Compound, Symmetry, System, Method, Remark, Result, observed
Nb2CSe2, "P-3m1, No. 164", "two-dimensional (2D) nanosheet, layer count 2", DFT (LDA), -, density of states within about 0.2 eV of the Fermi level 0.201 states/eV per atom, -
CoWP2, "P63/mmc, No. 194", -, N12, doubtful, density of states within about 0.2 eV of the Fermi level 0.426 states/eV per atom, -
Sc3SiN(100) surface, "P4/mbm, No. 127", thickness t = 6.0 Å, DFT (LDA), -, density of states within about 0.2 eV of the Fermi level 1.237 states/eV per atom, -
MgHfAs2, R-3m, "(11-20) surface, 11.4 Å film", DFT (LDA), -, density of states within about 0.2 eV of the Fermi level 0.137 states/eV per atom, -
Sc6SiS5(010) surface, "C2/m, No. 12", thickness t = 11.0 Å, hybrid DFT (HSE06), -, density of states within about 0.2 eV of the Fermi level 0.400 states/eV per atom, -
Ta3Al(001) surface, "Cmcm, No. 63", thickness t = 7.0 Å, v2-sregTM, -, density of states within about 0.2 eV of the Fermi level 0.923 states/eV per atom, -
IrCo5(010) surface, "Cm, No. 8", thickness t = 7.6 Å, DFT (r2SCAN), -, density of states within about 0.2 eV of the Fermi level 0.778 states/eV per atom; spin polarisation near the Fermi level -59.49 %; largest spin moment on one atom 2.120 μB, -
Ti4RuAg(110) surface, "P4/mmm, No. 123", thickness t = 6.4 Å, mBEEF, -, density of states within about 0.2 eV of the Fermi level 1.265 states/eV per atom, -
TbZrSb, "I4/mmm, No. 139", -, PBEsol+SOC, -, "density of states within about 0.2 eV of the Fermi level 3.341 states/eV per atom; largest spin moment on one atom 5.735 μB; largest orbital moment on one atom, in size 1.829 μB", "ordered moment = 5.6 μB (powder, for Tb, 2 K, neutron diffraction)"
Au3In4Sb2, Immm, "(100) surface, 9.3 Å film", optB88-vdW, -, density of states within about 0.2 eV of the Fermi level 0.369 states/eV per atom, -
ScRuIn, -, "thin (10-10)-oriented layer, ~11 Å thick, indexed on the ordered crystal's axes, outermost In replaced by Cd", HSE03, -, density of states within about 0.2 eV of the Fermi level 0.571 states/eV per atom, -
Cr4Al, -, "thin (110)-oriented layer, roughly 9 Å in thickness, a {310} face of the cubic parent, outermost chromium substituted with vanadium", hybrid DFT (HSE06), -, density of states within about 0.2 eV of the Fermi level 0.515 states/eV per atom, -
Ho2SbO2, "I4/mmm, No. 139", -, hybrid DFT (HSE06), -, density of states within about 0.2 eV of the Fermi level 0.773 states/eV per atom; spin polarisation near the Fermi level -86.74 %; largest spin moment on one atom 3.832 μB, -
MoPt3Pd3, -, "thin (0001)-oriented layer, film thickness ~9 Å, plane indexed on the ordered lattice", DFT (r2SCAN), -, density of states within about 0.2 eV of the Fermi level 0.809 states/eV per atom, -
PdCu2Sn2(11-20) surface, "P-6m2, No. 187", thickness t = 4.4 Å, optB88-vdW, -, density of states within about 0.2 eV of the Fermi level 0.411 states/eV per atom, -
CaMgIn, P4/nmm, -, r2SCAN-L, doubtful, density of states within about 0.2 eV of the Fermi level 0.437 states/eV per atom, -